First-principles data

## Rh2Nb2Y (I4/mmm, #139)
GGA-PBEsol results
volume: 17.8 Å^3/atom

## α-caesium antimony chloride (P-3m1, #164)
r2SCAN+rVV10 results
volume: 32.1 Å^3/atom
experiment: Cs3Sb2Cl9 (P321): volume = 33.68 Å³/atom (diffraction)